PET-OMat-S (machine-learned potential) run on orthorhombic ordered Ge₀.₅Si₀.₅O₂ (Cmmm), under an applied pressure of 3 GPa finished: volume per atom = 8.8 A^3/atom
r2SCAN meta-GGA run on CdZn4O5 (R3m), +3% biaxial strain in the (0001) plane finished: volume per atom = 13.0 A^3/atom
AM05 run on hexagonal Al₂Ir (P6̄2m) finished: volume per atom = 14.3 A^3/atom
r²SCAN-L run on trigonal ordered Sn₀.₂₅Ge₀.₇₅ (P3m1), [112̄0] axis strained uniaxially by -2% finished: volume per atom = 25.8 A^3/atom
r²SCAN+rVV10 run on delafossite AlCuO₂ (R3̄m) finished: volume per atom = 9.8 A^3/atom; vs experiment: volume = 10.04 Å³/atom (diffraction)
HSE06 hybrid DFT run on cubic InRuLi₂ (F4̄3m) finished: volume per atom = 15.2 A^3/atom
PET-MAD-S 1.6 (machine-learned potential) run on hexagonal Cu₅Si (P6̄2m), [112̄0] axis strained uniaxially by -3% finished: volume per atom = 11.4 A^3/atom
PET-OMat-S (machine-learned potential) run on triclinic HgMn₃Te₄ (P1), [010] axis strained uniaxially by -1.5% finished: volume per atom = 33.0 A^3/atom
DFT-LDA run on triclinic YBrCl₂ (P1) finished: volume per atom = 28.9 A^3/atom
OFR2 run on hexagonal Ga₂CuAgTi₂ (P6̄m2), under an applied pressure of 12 GPa finished: volume per atom = 13.9 A^3/atom
optB86b-vdW run on tetragonal RuW₂Ta₂ (I4/mmm) finished: volume per atom = 16.2 A^3/atom
DFT (PBEsol) run on cubic TaAlBa₂O₆ (Fm3̄m) finished: volume per atom = 12.5 A^3/atom
r2SCAN meta-GGA run on monoclinic V₂SrO₆ (C2/m), (010)-plane biaxial strain: +0.8% finished: volume per atom = 13.3 A^3/atom; vs experiment: unstrained V2SrO6 (Pnma): volume = 12.49 Å³/atom (diffraction)
DFT (PBEsol) run on tetragonal Ni₂PtW (I4̄m2) finished: volume per atom = 12.7 A^3/atom
HSE06 hybrid DFT run on rhombohedral Al₂ZnCa (R3̄m) finished: volume per atom = 22.4 A^3/atom
r2SCAN meta-GGA run on LaOsSi3 (I4mm) finished: volume per atom = 18.4 A^3/atom
r2SCAN meta-GGA run on ZnHgIn2F10 (P-1) finished: volume per atom = 14.5 A^3/atom
HISS run on monoclinic SiO₂ (C2) finished: volume per atom = 15.7 A^3/atom; vs experiment: SiO2 (P3221): volume = 12.58 Å³/atom (298 K, diffraction)
SG4 run on Sn3CSi2 (Imm2) (remark: doubtful: it relaxed to a cell whose proportions differ from the given one's by over 8%) finished: volume per atom = 21.5 A^3/atom
MACE-MPA-0 (machine-learned potential) run on BaCaSi4 (C2221) finished: volume per atom = 23.5 A^3/atom
PET-OMAD-S (machine-learned potential) run on In3NPAs (Imm2) finished: volume per atom = 22.5 A^3/atom
DFT-LDA run on AlNbO4 (Pnc2) finished: volume per atom = 9.8 A^3/atom
DFT (PBEsol) run on Fr2CuAgO4 (Amm2), +1% uniaxial strain along [100] finished: volume per atom = 23.8 A^3/atom
DFT-LDA run on trigonal PtNb₂S₄Se₂ (P3m1) finished: volume per atom = 18.9 A^3/atom
r²SCAN+SOC run on tetragonal NbSiP (P4/nmm) finished: volume per atom = 15.2 A^3/atom
PET-OMAD-S (machine-learned potential) run on Al2BAs3 (I-4m2) finished: volume per atom = 19.6 A^3/atom
r2SCAN meta-GGA run on orthorhombic In₄NiCoY₂ (Amm2) finished: volume per atom = 20.6 A^3/atom
optB88-vdW run on tetragonal ordered Mg₃In₀.₅Al₀.₅ (P4/mmm) finished: volume per atom = 21.7 A^3/atom
SOGGA run on orthorhombic PbV₅ (Cmmm) finished: volume per atom = 14.4 A^3/atom
DFT-LDA run on Y2Sc2Se3S (Pm), -2% biaxial strain in the (001) plane finished: volume per atom = 19.8 A^3/atom
HSEsol run on orthorhombic ordered YCo₂Al₀.₅Ga₁.₅ (Amm2) finished: volume per atom = 15.5 A^3/atom
PET-OMat-S (machine-learned potential) run on cubic VZn₂O₄ (Fd3̄m) finished: volume per atom = 11.1 A^3/atom